[optB88-vdW] orthorhombic As1 Cd1 Sb1 Sr2 (Cmc21, No. 36), +1.5% biaxial strain in the (010) plane, other dimensions held: calculated energy band gap = 0.3 eV
[DFT-LDA] tetragonal B1 In3 P4 (P-4m2, No. 115), on the lattice of Ga3BP4: density of states N(E) averaged over approximately EF ± 0.2 eV = 0.087 states/eV per atom
[r2SCAN meta-GGA] tetragonal Al1 Ba1 Cu1 Si2 (I-4m2, No. 119): lowest optical-branch frequency at the BZ center (negative for an imaginary mode) = 36.12 1/cm
[r2SCAN meta-GGA] orthorhombic Cu1 La1 Pd4 (Cmmm, No. 65): volume = 18 Å³/atom
[HSE06 hybrid DFT] tetragonal Ca1 Ni1 Pb2 Rh1 (I-4m2, No. 119): lowest optical-branch frequency at the BZ center (negative for an imaginary mode) = 49.08 1/cm
[DFT-LDA] trigonal Au1 Ga3 Sc2 (P3m1, No. 156): density of states N(E) averaged over approximately EF ± 0.2 eV = 0.260 states/eV per atom
[HSE06 hybrid DFT] monoclinic ordered Sc2Te1.75S1.25 (C2, No. 5): calculated Eg (direct) = 1.011 eV
[DFT (PBEsol)] monoclinic Cs4 Cu4 Se1 Te3 (Cm, No. 8): mean electronic dielectric constant ε∞ = 4.878, zero-frequency electronic refractive index (directional average) = 2.209
[DFT (PBEsol)] cubic Pt1 Sb2 (Fm-3m, No. 225) (remark: without LO-TO splitting): maximum zone-center phonon frequency (no LO-TO splitting) = 138 1/cm [experiment: Pt1 Sb2 (Pa-3): highest zone-centre phonon = 202 cm⁻¹ (single crystal, 295 K, far-infrared reflectivity)]
[r2SCAN meta-GGA] HfZrZnIn (I4/mmm), at 10 GPa (remark: without LO-TO splitting): maximum zone-center phonon frequency (no LO-TO splitting) = 232 1/cm
[BEEF-vdW] orthorhombic Ga1 Ta1 (Cmcm, No. 63): calculated energy band gap = 0.0 eV
[PET-OMat-S (machine-learned potential)] orthorhombic Ag1 Ba1 Pd1 Sr1 (Amm2, No. 38): K0 = 27 GPa